rock-salt strontium sulfide in Fm-3m was studied in PBEsol, where its B0 equals 53 GPa. Experiment gives it a bulk modulus of 58 GPa (powder).